| Crystal | Symmetry | Functional | Calculated band-gap energy [eV] | measured |
|---|---|---|---|---|
| ScSBr | No. 59 | an optimally tuned hybrid with spin-orbit coupling | 3.80 | - |
| GaSiP | No. 4 | HSE06 | 1.89 | - |
| Ca2CdP2 | Cmc21 | HSE06 | 2.02 | optical gap = 1.98 eV (at an unstated temperature, by optical measurements) |
| LiBe2AlC2 | No. 160 | r2SCAN | 0.93 | - |
| Ge4Ir2S5 | No. 36 | HSE06 | 2.28 | - |
| TlSn2Cl5 | No. 140 | r²SCAN+rVV10 | 3.17 | - |
| K2YScO4 | No. 12 | HSE06 | 5.40 | - |
| Ca2MgSi3N6 | No. 1 | PBE | 3.40 | - |